Computed values

According to DFT-PBEsol, the Co (001) surface (#225) (5.2 Å film) has an average distance from each atom to its closest neighbor of 2.431 Å, a film thickness (nucleus to nucleus) of 3.396 Å and a shortest interatomic distance d_min of 2.431 Å.
At the PET-OMat-S (machine-learned potential) level, the (010) surface of IrBi2 (P21/c) (13.6 Å film) shows a surface energy σ of 0.63 J/m².
Experiment gives BN (F-43m) a band gap of 6.4 eV (zincblende, 300 K, indirect). At the HSE06@PBE level, BN (F-43m) shows a computed Eg of 5.86 eV.
At the DFT-PBE level, ordered Ta0.5Nb0.5N (#8) shows a lattice parameter a of 7.723 Å, a b-axis length of 2.956 Å and a c lattice constant of 7.723 Å.
At the DFT (LDA) level, a thin film exposing the (110) face of WMo2 (about 9 Å thick, with Re for the outermost Mo) shows an average DOS within approximately ±0.2 eV of the Fermi level of 0.970 states/eV per atom.
Measurements on W0.5Mo0.5SSe (alloy, P63/mmc) find an optical gap of 1.74 eV (nanostructure, UV-Vis absorbance). According to DFT (LDA), a free-standing 2D crystal of ordered W0.5Mo0.5SSe (#8) (1 layer) has a computed Eg (direct) of 1.549 eV.
At the DFT (LDA) level, a neutral N vacancy (next to 2 Ge and 1 Si) in Ge3Si3N8 (P-6) (28-atom cell, from the pure elements) (remark: doubtful: it includes the strain energy of another functional's geometry) shows a defect formation enthalpy ΔHf of 3.60 eV.
According to DFT-PBEsol, the GaAl2P2As (11-20) surface (#156) (7.8 Å film) has a surface energy σ of 0.86 J/m².
At the optB88-vdW level, the neutral V_C defect (site 1 of 4) in ordered Sn0.75Si1.25GeC (#156) (48-atom cell, from the pure elements) (remark: doubtful: it includes the strain energy of another functional's geometry) shows a defect formation enthalpy ΔHf of -0.09 eV.
At the DFT-PBE level, the ZnSiSb2 (11-20) surface (#156) (4.3 Å film) shows an electron affinity (EA) of 4.29 eV.
At the DFT-PBE level, a neutral Br vacancy in vacancy-ordered double perovskite Rb2PtBr6 (Fm-3m) (36-atom cell) shows a net spin magnetic moment per cell of 0.997 Bohr magnetons and a maximum local spin moment of 0.447 Bohr magnetons.
According to HSE06@PBE, CaMgF4 (Cmmm) has a computed width of the largest electronic gap close to EF of 8.873 eV and a computed energy gap between occupied and unoccupied states of 8.873 eV.
At the PET-OMat-S (machine-learned potential) level, the ordered ZnS0.75Te0.25 (11-20) surface (#156) (3.9 Å film) shows a surface energy σ of 0.18 J/m².
According to DFT-PBEsol, the neutral Y_Zn defect in spinel Y2ZnS4 (28-atom cell, from the pure elements) has a defect formation enthalpy ΔHf of -2.45 eV.
At the DFT-PBEsol level, Co3NiSi2 (#6) shows a total magnetic moment per atom of 0.14 μ_B/atom.
As measured, the (111) surface of BaF2 (Fm-3m) has a surface energy of 0.28 J/m² (single crystal, (111) face, low temperature, cleavage). According to DFT-PBE, the cubic BaF2 (111) surface (#225) (10.9 Å film) has a surface energy σ of 0.27 J/m².
At the rev-vdW-DF2 level, a free-standing 2D crystal of CdSnCl4 (#12) (2 layers) shows a cleavage energy of 0.20 J/m².
At the SCAN level, AlBPN (#26) (remark: doubtful: it includes the strain energy of another functional's geometry) shows a ΔE_mix vs. Pmc21 AlBN2 and Pmc21 AlBP2 of 139.4 meV/atom.
At the DFT-r2SCAN level, the Si_Ga defect in ordered Ga0.25Al0.75As (#38) (1 in 8) shows a lattice parameter a of 4.011 Å, a b-axis length of 8.021 Å, a c lattice constant of 11.35 Å, an average bond length at the dopant site (4 nearest neighbors) of 2.400 Å and a volume change per atom of -0.137 %.
According to DFT-PBEsol, a (100) film of BaIn4 (about 7 Å thick, with Li for the outermost In) (remark: doubtful) has an average DOS within approximately ±0.2 eV of the Fermi level of 0.682 states/eV per atom.
According to HSE06@PBE, the ordered Mg0.5Cd0.5S0.5Te0.5 (11-20) surface (#156) (6.5 Å film) has a computed Eg of 2.85 eV.
At the WC level, a (0001) film of Ti (about 9 Å thick, with Ta for the outermost Ti) shows an average DOS within approximately ±0.2 eV of the Fermi level of 1.790 states/eV per atom.
According to PET-MAD-S 1.6 (machine-learned potential), the Ta2NbC3 (001) surface (#139) (20.2 Å film) has a surface energy σ of 1.39 J/m².
At the LAK level, the neutral V_N defect in CrN (#139) (32-atom cell, Cr-rich) (remark: doubtful: it includes the strain energy of another functional's geometry) shows a defect formation enthalpy ΔHf of 0.83 eV.
At the DFT-r2SCAN level, the CoCu2 (100) surface (#139) (3.7 Å film) (remark: doubtful: it includes the strain energy of another functional's geometry) shows a surface energy σ of 1.99 J/m².
According to optB88-vdW, the C_B defect in alpha-MoB2 (#191) (1 in 16) has an average DOS within approximately ±0.4 eV of the Fermi level of 0.473 states/eV per atom.
According to r2SCAN+D3(BJ), a sheet of BiSbSTe2 (R3m) (2 layers) (remark: doubtful) has an IP of 4.41 eV.
At the DFT-PBEsol level, the Mn_Li defect in LiH (#166) (under -2.4% of biaxial strain in the (111) plane, 1 in 16) shows a lattice parameter a of 2.747 Å, a c lattice constant of 6.897 Å, an average bond length at the dopant site (6 nearest neighbors) of 1.721 Å and a volume change per atom of -1.069 %.
According to DFT-r2SCAN, HfMoN2 (#174) has an average DOS within approximately ±0.4 eV of the Fermi level of 0.186 states/eV per atom.
At the PET-OMat-S (machine-learned potential) level, the Na6ZnSn2 (010) surface (#12) (11.0 Å film) shows a surface energy σ of 0.32 J/m².
At the PBE+D3(BJ) level, W substituting for Mo in NbMoS2Se2 (P3m1) (1 in 4) shows a substitution energy E_sub of 0.26 eV.
According to DFT (LDA), CoNi5Cu2 (#6) (remark: doubtful: it includes the strain energy of another functional's geometry) has a ΔE_mix vs. R-3m Ni3Cu and R-3m Co3Cu of 5.215 meV/atom.